Simulation summary

r2SCAN meta-GGA predicts that the (110) surface of CaZnIn4 [Cmcm] (4.3 Å film) has a work function Φ of 3.98 eV. DSH predicts that the W_Si defect (site 1 of 5) in C1 Si1 [P3m1, No. 156] (1-in-20 replacement) (remark: doubtful: the moment doesn't fit the electron count, so bands are partly filled on this k-mesh) has a theoretical widest band gap in the vicinity of the Fermi level of 1.183 eV, a theoretical energy separation between the highest filled and lowest empty states of 0.000 eV, a net magnetic moment of the simulation cell (spin only) of 1 μ_B and a largest atomic spin magnetic moment of 0.838 μ_B. In experiments on undoped C1 Si1 (6-layer polytype, P63mc), the band gap is 3.02 eV (optical). HSE06 hybrid DFT predicts that K1 Rh1 Se2 [P-3m1, No. 164] has an electron effective mass m* of 0.35 m0. r2SCAN+SOC predicts that the (101) face of As1 Sc1 Sr1 [P4/nmm, No. 129] (11.6-Å-thick slab) has a work function Φ of 3.42 eV. r2SCAN meta-GGA gives a neutral Cu-on-Al antisite in ScCu2Al [Fm-3m] (32-atom cell) an electronic density of states near the Fermi level (within about 0.4 eV) of 0.419 states/eV per atom. MACE-MPA-0 (machine-learned potential) gives Ca1 Sn1 Zn1 [Pnma, No. 62] an incompressibility of 44 GPa. DFT-LDA predicts that O5 Si1 Sn1 Zn1 [C2/c, No. 15] has a hole effective mass (harmonic mean over directions) of 2.005 m0. r2SCAN meta-GGA predicts that Ag2 Ga2 O3 S1 [C2, No. 5] has a hole effective mass (harmonic mean over directions) of 1.952 m0.